Fe5Si3 in P63/mcm by r²SCAN -> cell volume per atom 11.4 Å^3/atom; vs measured: volume 11.58 Å³/atom (diffraction)
Sr3ScRhO6 in R-3c by r²SCAN -> mean on-site interatomic force constant (IFC) for Sr 125 N/m, mean on-site interatomic force constant (IFC) for Sc 264 N/m, mean on-site interatomic force constant (IFC) for Rh 527 N/m, mean on-site interatomic force constant (IFC) for O 167 N/m
orthorhombic Al2BiLaO6 in Imm2 by r²SCAN -> C11 353 GPa, C12 115 GPa, C13 44.3 GPa, C22 308 GPa, C23 116 GPa, C33 298 GPa
Sr2Ag2TeSF2 in P4mm by r²SCAN -> C11 109 GPa, C12 30.4 GPa, C13 43.8 GPa, C33 71.9 GPa, C44 31.2 GPa, C66 23.1 GPa
CaY2MoO6 in P1 by r2SCAN+U and HSE06 (remark: signs depend on the cell's orientation) -> piezoelectric stress constant (e11) -0.07 C/m2, piezoelectric stress constant (e12) 0.32 C/m2, piezoelectric stress constant (e13) 0.01 C/m2, piezoelectric stress constant (e14) 0.13 C/m2, piezoelectric stress constant (e15) -0.19 C/m2, piezoelectric stress constant (e16) 0.04 C/m2
monoclinic PdNi3TiZrHfAs4 in Pm by HSE06+SOC -> undoped σ/τ along the least conducting axis at 300 K 8.7 ×10¹⁸ per Ω m s, undoped σ/τ along the least conducting axis at 600 K 11 ×10¹⁸ per Ω m s, undoped σ/τ along the least conducting axis at 900 K 13 ×10¹⁸ per Ω m s
rhombohedral Ca2PI in R-3m, temp. 600 K by r2SCAN+rVV10 -> median phonon mean free path for heat conduction 4.3 nm, median group speed of heat-conducting phonon modes 2.3 km s⁻¹, thermal-conductivity-weighted median phonon lifetime 2.6 ps
orthorhombic La6BO6N3 in Cmcm by r²SCAN (remark: has imaginary modes) -> minimum phonon frequency (negative if imaginary) -50 cm⁻¹, ω_max 1131 cm⁻¹, frequency of the highest longitudinal optical (LO) mode at the Γ point 1131 cm⁻¹
Zn2GaPN4 in I-4, holes by HSE06+SOC -> peak τ-scaled power factor σS²/τ at 300 K 19 ×10¹⁰ W/(m K² s), peak τ-scaled power factor σS²/τ at 600 K 57 ×10¹⁰ W/(m K² s), peak τ-scaled power factor σS²/τ at 900 K 81 ×10¹⁰ W/(m K² s)
Ca6MnN5 in P63/mcm, at 600 K by r²SCAN -> median phonon mean free path for heat conduction 10 nm, median group speed of heat-conducting phonon modes 3.6 km s⁻¹, thermal-conductivity-weighted median phonon lifetime 2.4 ps
tetragonal ZnHgMg2S4 in I-42m by r²SCAN (remark: signs depend on the cell's orientation) -> piezoelectric stress constant (e14) -0.30 C/m2, piezoelectric stress constant (e36) -0.34 C/m2
tetragonal Ni4Ti2HfSb4 in I-42m by r²SCAN (remark: signs depend on the cell's orientation) -> d14 (SHG) -59.8 pm/V
orthorhombic Ga4Ca3O9 in Cmm2, mobile holes (h⁺) by HSE06+SOC (remark: The holes are so heavy that they may hop rather than move in bands, which the calculation assumes) -> peak τ-scaled power factor σS²/τ at 300 K 3.4 ×10¹⁰ W/(m K² s), peak τ-scaled power factor σS²/τ at 600 K 3.4 ×10¹⁰ W/(m K² s), peak τ-scaled power factor σS²/τ at 900 K 4.0 ×10¹⁰ W/(m K² s)
monoclinic K2Co(CO3)2·4H2O in P21/c by r2SCAN+U+rVV10 -> K-projected ⟨ωph⟩ 129 cm⁻¹, Co-projected ⟨ωph⟩ 202 cm⁻¹, H-projected ⟨ωph⟩ 1683 cm⁻¹, C-projected ⟨ωph⟩ 999 cm⁻¹, O-projected ⟨ωph⟩ 462 cm⁻¹
monoclinic IrSbSe4 in C2/m by r2SCAN+rVV10 -> shortest Ir–Se bond length 2.49 Å, shortest Sb–Se bond length 2.65 Å
monoclinic Bi2BaO4 in C2/m, temp. 300 K by r2SCAN+rVV10 -> median phonon group velocity (heat-carrying modes, κ_max direction) 1.7 km s⁻¹, median lifetime of the phonons responsible for heat conduction along the easiest heat-flow direction 5.7 ps
rock-salt NaI, electron carriers by r2SCAN+SOC -> 600 K Seebeck coefficient when doped to 1e+18 carriers per cubic centimeter -420 μV/K, 600 K Seebeck coefficient when doped to 1e+19 carriers per cubic centimeter -229 μV/K, 600 K Seebeck coefficient when doped to 1e+20 carriers per cubic centimeter -79 μV/K
monoclinic TiNaKO3 in C2/c by r²SCAN -> cell volume per atom 14.2 Å^3/atom
ye'elimite (Ca4Al6O12(SO4)) in I-43m by r²SCAN (remark: signs depend on the cell's orientation) -> d14 (SHG) -0.37 pm/V
MgFeGaO4 in Imma by r2SCAN+U -> E_form -2.26 eV/atom
SbSiTe3 in R-3, electrons by r2SCAN+SOC (remark: The undoped crystal's own electrons and holes change the coefficient by 10 μV/K or more up to 10¹⁸ per cm³ at 600 K and up to 10¹⁹ at 900 K, and the second set's often at heavier doping and lower temperature too. Those values hang on the gap, and on giving electrons and holes the same relaxation time. r2SCAN usually makes a gap too narrow. HSE06 gives these bands a gap of 0.66 eV) -> (S²σ/τ)_max at T = 300 K subject to abs(S) ≥ 100 μV/K 2.1 ×10¹⁰ W/(m K² s)
trigonal InCoAgF6 in P-31c, temp. 300 K by r2SCAN+U -> lattice thermal conductivity along the a axis 1.6 W/mK, LTC along the b-axis 1.6 W/mK, lattice thermal conductivity along the c axis 0.91 W/mK
Sr2YAg5S6 in C2/m by r²SCAN (remark: without LO-TO splitting) -> highest-frequency Γ mode without LO–TO splitting 334 cm⁻¹
rhombohedral PbCsF3 in R3c by r²SCAN -> theoretical minimum direct band gap with spin-orbit coupling 3.10 eV